Simulation summary

crystal & symmetry & method & remark & calculated E$_g$ [eV] & lab value \\
\hline
Cu$_2$GeSe$_3$ (copper germanium selenide) & No. 9 & r2SCAN & without spin-orbit coupling & 0.1 & band gap 0.81 eV (300 K, optical absorption edge) \\
Zn$_3$Rb$_2$O$_4$ & No. 15 & HSE06 & - & 3.1 & - \\
Cd$_4$Ag$_7$LiGe$_4$S$_{16}$ & No. 1 & r2SCANh & - & 1.9 & - \\
CdTl$_2$Te$_2$ & No. 72 & an optimally tuned hybrid with spin-orbit coupling & - & 1.4 & - \\